Within DFT-r2SCAN, orthorhombic lanthanum scandate (+3% [100] uniaxial strain) is found to have a volume of 13.5 Å³/atom. When unstrained LaScO3 (Pnma) is measured, the volume is 13.31 Å³/atom (diffraction).

Within revPBE, WO<sub>3</sub> (tungsten trioxide) (No. 63) is found to have a volume of 14.5 Å³/atom. Measurements on WO3 (P21/c) find a volume of 13.24 Å³/atom (diffraction).